DFT results

r²SCAN+SOC run on Pt3Au2Cu4 (#12), neutral antisite Pt on the Cu sublattice (next to 3 Au, 3 Cu and 6 Pt), 36-atom supercell, referenced to the pure elements (remark: doubtful: it includes the strain energy of another functional's geometry) finished: formation energy = 0.14 eV
DFT (r2SCAN) run on In3Se4 (#215), S incorporated on the Se sublattice, site fraction 1/16 finished: substitution energy = -0.05 eV
SG4 run on Pd15CuIn4 (P4/mmm) finished: density of states within about 0.4 eV of the Fermi level = 0.825 states/eV per atom
SevenNet-0 (machine-learned potential) run on LiH2AsOF6 (#74), neutral missing H atom, 44-atom supercell, referenced to the pure elements finished: formation energy = 3.46 eV
HSE03 run on ScAg3Zn8 (#156) finished: volume = 16.1 Å³/atom
DFT (r2SCAN) run on W5AlN6 (#156), neutral missing W atom (site 1 of 5), supercell size: 48 atoms finished: density of states within about 0.4 eV of the Fermi level = 0.469 states/eV per atom
HSE12 run on CoAsO4 (#74), (110) surface plane, 8.0-Å-thick slab finished: calculated smallest direct gap = 4.335 eV
DFT-PBEsol run on Mg3RhAg2 (#164) finished: elastic constant C33 = 163.7 GPa, elastic constant C44 = 33.28 GPa, Poisson's ratio (Hill average) = 0.311, longitudinal speed of sound in a polycrystal = 4.612 km/s, transverse speed of sound in a polycrystal = 2.415 km/s, elastic Debye temperature = 316.0 K
DFT-PBEsol run on Ta4W5Mo (P4/mmm), Hf substituting for Ta (site 1 of 2), 1 in 16 finished: density of states within about 0.4 eV of the Fermi level = 0.613 states/eV per atom
r²SCAN+D3(BJ) run on copper indium disulfide (#62), (010) surface plane, 9.5-Å-thick slab finished: electron affinity = 4.57 eV [lab value: CuInS2 (chalcopyrite, I-42d): electron affinity = 4.04 eV]
PET-OMat-S (machine-learned potential) run on Mg2Pd (#140), (100) surface plane, 6.3-Å-thick slab finished: surface energy = 1.10 J/m2
DFT-PBEsol run on Ruddlesden-Popper Ba2ZrO4, Rb incorporated on the Ba sublattice, site fraction 1/10 (remark: doubtful) finished: net spin moment of the cell = 0.407 μB, largest spin moment on one atom = 0.055 μB
MS-PBEl run on BaYCuSe3 (#11), (010) surface plane, 8.2-Å-thick slab finished: ionization potential = 4.54 eV
rSCAN run on dinickel orthosilicate spinel finished: largest spin moment on one atom = 1.659 μB [lab value: Ni2SiO4 (Pnma): ordered moment = 2.08 μB (for Ni, the larger of two sites' moments, at 2 K, by neutron diffraction, on a powder)]
AM05 run on LiTl4F5 (#87), S incorporated on the F sublattice (2-fold site), site fraction 1/15 finished: net spin moment of the cell = 1 μB, largest spin moment on one atom = 0.377 μB
r²SCAN+rVV10 run on MoSTe (#62), Sb incorporated on the S sublattice, site fraction 1/8 finished: calculated widest gap near the Fermi level = 0.819 eV, calculated gap between filled and empty levels = 0.000 eV
optB88-vdW run on Co2NiCuAl4 (#25), Mn incorporated on the Co sublattice (site 2 of 2), site fraction 1/8 finished: density of states within about 0.4 eV of the Fermi level = 0.467 states/eV per atom
DFT (r2SCAN) run on tetragonal diplatinum silicide, Sb incorporated on the Pt sublattice, x_Sb = 25% finished: lattice constant a = 4.034 Å, lattice constant c = 6.459 Å, mean distance from the doped site to its 10 nearest neighbours = 2.880 Å, change in volume per atom = 13.44 %
DFT-PBEsol run on Ca2Al3 (#43), (100) surface plane, 7.6-Å-thick slab finished: work function = 3.10 eV
DFT-PBEsol run on cubic titanium trialuminide finished: density of states within about 0.4 eV of the Fermi level = 0.570 states/eV per atom
OFR2 run on Ti2VFe (#123) finished: density of states within about 0.4 eV of the Fermi level = 1.062 states/eV per atom
DFT (r2SCAN) run on Ni2GeSi (#26), (010) surface plane, 5.6-Å-thick slab finished: density of states within about 0.2 eV of the Fermi level = 0.611 states/eV per atom
PET-OMat-S (machine-learned potential) run on HfV6P4 (P-6m2), neutral P vacancy (6-fold site), 33-atom cell, from the pure elements finished: formation energy = 3.62 eV
r²SCAN+SOC run on Pt2Ag3 (#166), Cd incorporated on the Ag sublattice (next to 6 Ag and 6 Pt), site fraction 1/21 finished: density of states within about 0.4 eV of the Fermi level = 0.381 states/eV per atom
BEEF-vdW run on Cu8P (I4/mmm), neutral Cu vacancy (next to 11 Cu and 1 P), 27-atom cell, P-rich (remark: doubtful: it includes the strain energy of another functional's geometry) finished: formation energy = 0.74 eV
AM05 run on Hf3Pd2In3 (#189), (10-10) surface plane, 19.3-Å-thick slab (remark: doubtful: it includes the strain energy of another functional's geometry) finished: surface energy = 1.90 J/m2
MACE-MPA-0 (machine-learned potential) run on BaLaPSe (#160) finished: shear modulus (Hill average) = 30.97 GPa, Young's modulus (Hill average) = 77.82 GPa, elastic constant C11 = 93.87 GPa, elastic constant C12 = 32.25 GPa, elastic constant C13 = 35.92 GPa, elastic constant C33 = 83.89 GPa
hybrid DFT (HSE06) run on In4Al2N3P3 (#8), neutral missing In atom (next to 3 N and 1 P), supercell size: 36 atoms finished: density of states within about 0.4 eV of the Fermi level = 0.187 states/eV per atom
PET-OMAD-S (machine-learned potential) run on Si5CGe4 (#1), As incorporated on the Ge sublattice (site 4 of 4), site fraction 1/12 finished: substitution energy = 0.52 eV
DFT-PBEsol run on BaPtCu (#187), Sr incorporated on the Ba sublattice, site fraction 1/8 finished: density of states within about 0.4 eV of the Fermi level = 0.432 states/eV per atom
r²SCAN+rVV10 run on SrScP (#129) finished: density of states within about 0.4 eV of the Fermi level = 0.760 states/eV per atom
vdW-DF2 run on CuAgGa4As2Te4 (C222) finished: volume = 31.4 Å³/atom